DFT results

wurtzite-derived MgGeN2
functional: HSE06
calculated least direct gap: 4.14 eV
lab value: MgGeN2 (Pna21): band gap 4.28 eV (film, optical transmittance)